Computed values

We ran SevenNet-0 (machine-learned potential) on PbTiSr2O6 [P4/mmm] and found that its lowest zone-center optical phonon frequency (negative if imaginary) is -250.5 cm⁻¹.
We ran MACE-MPA-0 (machine-learned potential) on hexagonal close-packed Zr (+3% biaxial strain parallel to (10-10), zero out-of-plane strain) and found that its lowest zone-center optical phonon frequency (negative if imaginary) is 71.60 cm⁻¹.
We ran PBE+D3 on cubic K3Sb [Fm-3m] (pressure: 3 GPa) and found that its lowest zone-center optical phonon frequency (negative if imaginary) is 85.74 cm⁻¹.
When a 2D form of GeO (fixed NiO cell) is calculated with PBEsol (remark: doubtful), the lowest zone-center optical phonon frequency (negative if imaginary) is -106.7 cm⁻¹.
We ran r2SCAN on InGaTe2 [I222] and found that its lowest zone-center optical phonon frequency (negative if imaginary) is -51.51 cm⁻¹.
When GeScSb3S7 [P3m1] is calculated with rVV10, the lowest zone-center optical phonon frequency (negative if imaginary) is 10.77 cm⁻¹.
When a 2D form of AsSbSeTe2 (biaxial strain ε∥ = +6%) is calculated with PBE, the lowest zone-center optical phonon frequency (negative if imaginary) is -33.09 cm⁻¹.
We ran MACE-MPA-0+D3(BJ) (machine-learned potential) on GaAgCl4 [C2/m] and found that its lowest zone-center optical phonon frequency (negative if imaginary) is 27.57 cm⁻¹.
When Pt2BC2 [I4/mmm] is calculated with PBE, the lowest zone-center optical phonon frequency (negative if imaginary) is -321.4 cm⁻¹.
When SnCdSTe [R3m] is calculated with MACE-MPA-0 (machine-learned potential), the lowest zone-center optical phonon frequency (negative if imaginary) is 49.20 cm⁻¹.
We ran PET-MAD-S 1.6 (machine-learned potential) on Zr2Hf2CN3 [R-3m] and found that its lowest zone-center optical phonon frequency (negative if imaginary) is 99.39 cm⁻¹.
In the lab, Ga0.5Al0.5N (alloy, P63mc) shows an electronic permittivity of 4.4 (film, in the basal plane, infrared ellipsometry). When ordered Ga0.5Al0.5N [Pmc21] (-3% [010] uniaxial strain) is calculated with r2SCAN, the lowest zone-center optical phonon frequency (negative if imaginary) is 151.4 cm⁻¹, the ⟨ε∞⟩ is 4.739 and the isotropically averaged refractive index n(λ → ∞) is 2.177.
We ran PBEsol on ordered Zr0.5Ti0.5O2 [I-4m2] (-3% biaxial strain parallel to (001), zero out-of-plane strain) and found that its lowest zone-center optical phonon frequency (negative if imaginary) is -47.43 cm⁻¹.
We ran PBEsol on PNbS4 [I-4] (+2% biaxial strain parallel to (001), zero out-of-plane strain) and found that its lowest zone-center optical phonon frequency (negative if imaginary) is 95.04 cm⁻¹.
When BiKO2 [R-3m] is calculated with MACE-MPA-0 (machine-learned potential), the lowest zone-center optical phonon frequency (negative if imaginary) is -74.95 cm⁻¹.
We ran SevenNet-0 (machine-learned potential) on Hf2SrPbO6 [P4mm] (fixed PbSrTi2O6 cell) and found that its lowest zone-center optical phonon frequency (negative if imaginary) is -73.14 cm⁻¹.
When PbInPt5 [P4/mmm] is calculated with PBE, the lowest zone-center optical phonon frequency (negative if imaginary) is 59.29 cm⁻¹.
When VFeP [F-43m] is calculated with AM05, the lowest zone-center optical phonon frequency (negative if imaginary) is 309.1 cm⁻¹.
When Li2TaNbS6 [P4/m] is calculated with SevenNet-l3i5 (machine-learned potential), the lowest zone-center optical phonon frequency (negative if imaginary) is -120.7 cm⁻¹.
When B3 ZnO (+1.5% [111] uniaxial strain) is calculated with Tersoff (force field), the lowest zone-center optical phonon frequency (negative if imaginary) is 655.4 cm⁻¹.
When Cd3Sb2 [Pn-3m] is calculated with PET-OMat-S (machine-learned potential), the lowest zone-center optical phonon frequency (negative if imaginary) is -38.04 cm⁻¹.
We ran PET-OMAD-S (machine-learned potential) on InBaAs [P63/mmc] and found that its lowest zone-center optical phonon frequency (negative if imaginary) is -52.58 cm⁻¹.
We ran SevenNet-l3i5 (machine-learned potential) on SnCuO3 [C2/m] and found that its lowest zone-center optical phonon frequency (negative if imaginary) is 78.78 cm⁻¹.
We ran SevenNet-0+D3(BJ) (machine-learned potential) on MgBaRb2P2O8 [P-3m1] and found that its lowest zone-center optical phonon frequency (negative if imaginary) is 17.99 cm⁻¹.
We ran PBE on marcasite FeS2 and found that its lowest zone-center optical phonon frequency (negative if imaginary) is 216.8 cm⁻¹.
We ran SevenNet-0 (machine-learned potential) on Sr2SnPbO6 [P4/mmm] and found that its lowest zone-center optical phonon frequency (negative if imaginary) is -85.38 cm⁻¹.
When ScAsSe2Te [R3m] is calculated with r2SCAN+rVV10, the lowest zone-center optical phonon frequency (negative if imaginary) is 44.46 cm⁻¹.
When ordered K0.5Na0.5GaTe2 [I422] (-1% [110] uniaxial strain) is calculated with PBEsol, the lowest zone-center optical phonon frequency (negative if imaginary) is 51.76 cm⁻¹.
We ran MACE-MPA-0 (machine-learned potential) on Al3YO6 [R3] (-3.6% [0001] uniaxial strain) and found that its lowest zone-center optical phonon frequency (negative if imaginary) is 150.0 cm⁻¹.
We ran r2SCAN on HgBaS2 [R-3m] and found that its lowest zone-center optical phonon frequency (negative if imaginary) is 59.23 cm⁻¹.
We ran PBE+D3 on InBNP [P3m1] (at 12 GPa) and found that its lowest zone-center optical phonon frequency (negative if imaginary) is 122.8 cm⁻¹.
When HfZn2SiO6 [R3] is calculated with MACE-MPA-0 (machine-learned potential), the lowest zone-center optical phonon frequency (negative if imaginary) is 98.09 cm⁻¹.